BaSr2CaMg4Co4Ge8 (#139) by MACE-MPA-0 (machine-learned potential) → volume 20.9 Å³ per atom
BeZnSe2 (Cm), +1.6% uniaxial strain along [010] by r2SCAN → volume 20.0 Å³ per atom
NbTaCr2C4 (#166) by r2SCAN (remark: doubtful) → volume 10.2 Å³ per atom
Sc3YN2 (P63/mmc) by PET-OMat-S (machine-learned potential) → volume 16.9 Å³ per atom
CrInTe4 (#10), -1.5% [010] uniaxial strain by SevenNet-l3i5 (machine-learned potential) → volume 29.5 Å³ per atom
NaAlW2O8 (P-3m1) by PBEsol → volume 14.1 Å³ per atom
ZrHfSe4 (#10) by r2SCAN+D3(BJ) → volume 25.3 Å³ per atom
TaFeNi2 (#123) by r2SCAN → volume 12.1 Å³ per atom
A15 V3Pt (#223) by HSE06 → volume 13.5 Å³ per atom; vs observed: volume = 13.89 Å³/atom (diffraction)
CO2-III, under 6 GPa pressure by r2SCAN+D3(BJ) → volume 10.8 Å³ per atom; vs observed: CO2 (Pa-3) at ambient pressure: volume = 14.82 Å³/atom (150 K, diffraction)
SnBiAs2 (R3m) by r2SCAN+rVV10 → volume 26.6 Å³ per atom
Mn4GeC2As (P-6m2) by PBEsol → volume 10.8 Å³ per atom
CCl4 (C2/c) by HSE06+D3 → volume 28.3 Å³ per atom
WNi2 (#12) by r2SCAN+rVV10 → volume 12.1 Å³ per atom
Rb3CrTe4 (#217), (001)-plane biaxial strain: -1.5% by SOGGA → volume 37.9 Å³ per atom
Pd2InTe (#187) by r2SCAN+D3(BJ)-ATM+SOC → volume 20.5 Å³ per atom